Simulation summary

At the r²SCAN level, tetragonal Au4Ag3Pd in I4/mmm shows a modulus of rigidity of 29.8 GPa, an elastic modulus (E) of 83.3 GPa, a Poisson's ratio (μ) of 0.40, a mass per unit volume of 14.8 g cm⁻³, an inverse volume compressibility of 136 GPa and a universal anisotropy of 1.0.
According to r2SCAN+rVV10, triclinic (NH3OH)C3H2O2N9 in P1 has an average volume per atom of 9 A^3/atom. Measurements on it find a volume of 9.53 Å³/atom (296 K, diffraction).